First-principles data

At the DFT-PBE level, TiNbSiGe (Cm) shows a minimum distance between any two atoms of 2.546 Å. In experiments on undoped SiO2 (P42/mnm), the optical gap is 8.75 eV (single crystal, 290 K, optical absorption threshold). According to PBEsol0, F_O in stishovite (SiO2) (25% F doping) has a calculated maximum gap around the Fermi energy of 2.376 eV and a calculated E_gap (HOMO-LUMO) of 0.000 eV. At the DFT-r2SCAN level, P_C in V2CN (P4/mmm) (1-in-8 replacement) shows a mean density of states in a window of roughly ±0.4 eV centred on E_F of 0.658 states/eV per atom. According to r2SCANh, BaSr2Ti3O9 (P3m1) has a calculated electronic band gap of 3.40 eV. At the rSCAN level, HfZrSe3Te (P3m1) shows a mean density of states in a window of roughly ±0.4 eV centred on E_F of 0.157 states/eV per atom. At the rVV10 level, SnGe (Pmma) shows an average volume per atom of 30.7 Å³ per atom. At the PBE0@PBE level, MgCdZn2Te4 (Cm) shows a calculated E_g^dir of 2.783 eV. At the rev-vdW-DF2 level, neutral Te_Sb in hexagonal Ge2Sb2Te5 (36-atom supercell, referenced to the pure elements) shows a formation enthalpy of 0.92 eV. At the r2SCAN+SOC level, neutral V_Mg in antifluorite Mg2Sn (calculated in a cell of 24 atoms) (remark: doubtful) shows a mean density of states in a window of roughly ±0.4 eV centred on E_F of 0.226 states/eV per atom. According to DFT-PBE, the (10-10) surface of Al2Cu (P-3m1) (12.3 Å film) has an electron work function of 4.08 eV. Experiment gives undoped SiC (4H, P63mc) a band gap of 3.3 eV. At the r2SCAN+rVV10 level, N_C (site 2 of 2) in 4H-SiC (1-in-16 replacement) shows a calculated maximum gap around the Fermi energy of 1.758 eV and a calculated E_gap (HOMO-LUMO) of 0.000 eV. According to SevenNet-0 (machine-learned potential), the (110) surface of NiCuAl2 (P4/mmm) (6.2 Å film) has a surface energy γ of 1.05 J m-2.